Calculated properties

Sn3 Zr5 (P63/mcm, #193) by r2SCAN+rVV10, at 300 K with vibrations -> volume at 300 K with vibrations by r2SCAN 22.73 Å³ per atom
Zr2Mo2C3 (C2/m) by r2SCAN, at 300 K with vibrations -> volume at 300 K with vibrations by r2SCAN 13.25 Å³ per atom
pyroxene CaZnGe2O6 by r2SCAN, at 300 K with vibrations -> volume at 300 K with vibrations by r2SCAN 12.10 Å³ per atom; vs measured: volume = 12.01 Å³/atom (298 K, diffraction)
C2 Nb1 Ti1 (I41/amd, #141) by r2SCAN, at 300 K with vibrations -> volume at 300 K with vibrations by r2SCAN 10.81 Å³ per atom
Bi1 Ru1 Se1 (P21/c, #14) by r2SCAN+rVV10, at 300 K with vibrations -> volume at 300 K with vibrations by r2SCAN 21.11 Å³ per atom
Mg1 O1 Zr3 (Cmcm, #63) by r2SCAN, at 300 K with vibrations -> volume at 300 K with vibrations by r2SCAN 18.68 Å³ per atom
Ge1 Hf3 O8 (I-42m, #121) by r2SCAN, at 300 K with vibrations -> volume at 300 K with vibrations by r2SCAN 10.93 Å³ per atom
Ge5 Y3 (Fdd2, #43) by r2SCAN, at 300 K with vibrations -> volume at 300 K with vibrations by r2SCAN 21.81 Å³ per atom
double perovskite Sr2InTaO6 by r2SCAN, at 300 K with vibrations -> volume at 300 K with vibrations by r2SCAN 13.57 Å³ per atom; vs measured: volume = 13.35 Å³/atom (diffraction)
C2 Ta1 Zr1 (R-3m, #166) by r2SCAN, at 300 K with vibrations -> volume at 300 K with vibrations by r2SCAN 12.09 Å³ per atom
Ca1 Hf1 N2 (R-3m, #166) by r2SCAN, at 300 K with vibrations -> volume at 300 K with vibrations by r2SCAN 13.14 Å³ per atom
TiNiIr2 (P4/mmm) by r2SCAN, at 300 K with vibrations -> volume at 300 K with vibrations by r2SCAN 13.49 Å³ per atom
MAX-phase Zr2InN by r2SCAN, at 300 K with vibrations -> volume at 300 K with vibrations by r2SCAN 17.64 Å³ per atom
Na2Ca3Al2F14 (I213) by r2SCAN+rVV10, at 300 K with vibrations -> volume at 300 K with vibrations by r2SCAN 12.72 Å³ per atom; vs measured: volume = 12.85 Å³/atom (diffraction)
B1 niobium carbide by r2SCAN, at 300 K with vibrations -> volume at 300 K with vibrations by r2SCAN 11.36 Å³ per atom; vs measured: volume = 11.16 Å³/atom (diffraction)
Bi2 Mg4 O9 (P-3c1, #165) by r2SCAN, at 300 K with vibrations -> volume at 300 K with vibrations by r2SCAN 11.63 Å³ per atom